First-principles data

crystal, space group, system, functional, remark, result, experiment
AuRbTe, "Pmma, orthorhombic", -, GGA-PBEsol, -, CBM effective mass 0.45 m_e, -
MoSe4W, "P-6m2, hexagonal", -, PBE+D3(BJ), -, ΔH_f -0.62 eV/atom, -
S2SeSn2Te, "P3m1, trigonal", -, PBE+D3(BJ), -, a 3.794 Å; length of lattice vector c 12.14 Å; calculated density 5.574 g cm⁻³; mean NN distance 2.690 Å; average nearest-neighbor distance around Sn (CN = 6) 2.724 Å, -
Ga2NAs, P3m1, -, LAK, -, mean atomic volume 17.5 Å^3/atom, -
CuNbO3, "R-3c, rhombohedral", -, SCAN, -, computed electronic band gap 0.46 eV, CuNbO3 (C2/m): band gap = 2.0 eV (approximate value)
AlBiGaSb, "P3m1, trigonal", 4/4 SL, GGA-PBEsol, -, ΔH_f 0.00 eV/atom, -
Ag3Au3Sn2, P-6m2, -, r2SCAN meta-GGA, -, computed electronic band gap 0.00 eV, -
MoW3, "P42/mmc, tetragonal", -, r2SCAN meta-GGA, -, D(E) averaged from about 0.4 eV below to about 0.4 eV above E_F 0.471 states/eV per atom, -
tungsten(IV) telluride, -, "two-dimensional (2D) nanosheet, double layer, interlayer rotation 180°, Te–Te eclipsed across the interface", DFT-LDA, -, computed electronic band gap 1.12 eV, -
AsIn2N, "P3m1, trigonal", -, GGA-PBEsol, -, mean atomic volume 21.3 Å^3/atom, -
niobium(IV) sulfide, -, "two-dimensional (2D) nanosheet, two monolayers stacked with a 180° twist, sulfur over hollow sites", r2SCAN meta-GGA, -, computed electronic band gap 0.00 eV, -
Ge2Pd2Sr, "I4/mmm, tetragonal", -, r2SCAN meta-GGA, -, calculated density 7.430 g cm⁻³; mean NN distance 2.696 Å; a 4.399 Å; length of lattice vector c 10.30 Å; average nearest-neighbor distance around Sr (CN = 16) 3.386 Å, "a = 4.409, c = 10.127 Å (X-ray diffraction)"
GeBiSbTe4, -, "sheet, two layers, parallel, Te over Te", rev-vdW-DF2, -, a 4.274 Å; mean NN distance 3.002 Å; out-of-plane distance between the outermost atoms 26.32 Å; centre-to-centre interlayer spacing 15.10 Å, -
Cd2HgSe2Te2Zn, "Pc, monoclinic", 2/2 SL, GGA-PBE, -, average nearest-neighbor distance around Hg (CN = 4) 2.809 Å; average nearest-neighbor distance around Zn (CN = 4) 2.622 Å, -
Ni6FePt, Fm-3m, 1 + 1 superlattice, GGA-PBE, -, net magnetic moment μ 0.89 μB/atom, -
AlAs3GaIn, "Pc, monoclinic", 2/2 SL, HSE06@PBE, -, computed electronic band gap 1.22 eV, -
Ge2Si2TaZr, "P2, monoclinic", 2/2 SL, GGA-PBE, -, mean atomic volume 16.4 Å^3/atom, -
Pt2SSeTe2, "P3m1, trigonal", 1/1 SL, PBE+D3(BJ), -, D(E) averaged from about 0.4 eV below to about 0.4 eV above E_F 0.297 states/eV per atom, -
BiGa2In2P2Sb, "P3m1, trigonal", 2/2 SL, PET-MAD-S 1.6 (machine-learned potential), -, ΔH_f -0.10 eV/atom, -
AsSbSnZn, "I212121, orthorhombic", 1/1 SL, PET-MAD-S 1.6 (machine-learned potential), -, shear modulus (VRH average) 27.43 GPa; polycrystalline Young's modulus (Hill) 69.81 GPa; highest Γ-point phonon frequency of the simulation cell 221.4 cm^-1; Poisson's ratio (Voigt–Reuss–Hill average) 0.272; v_L (polycrystal) 3.959 km s⁻¹; S-wave velocity of the polycrystalline material 2.214 km s⁻¹, -
AsGePZn, "P-4, tetragonal", 2/2 SL, HSE06 hybrid DFT, -, computed electronic band gap 1.69 eV, -
W4S4Se3Te, Pm, -, GFN1-xTB (tight binding), doubtful: it relaxed to a cell whose proportions differ from the given one's by over 8%, bulk modulus B_0 67 GPa, -
BiSSbTe2, -, "two-dimensional (2D) nanosheet, two monolayers in the same orientation, tellurium above sulfur", PBE+D3(BJ), -, interlayer binding energy E_b of the two sheets 0.425 J/m2, -
Ni4GaGeAl2, P4/mmm, 1 + 1 superlattice, MACE-MPA-0 (machine-learned potential), doubtful: it relaxed to a cell whose proportions differ from the given one's by over 8%, bulk modulus B_0 159 GPa, -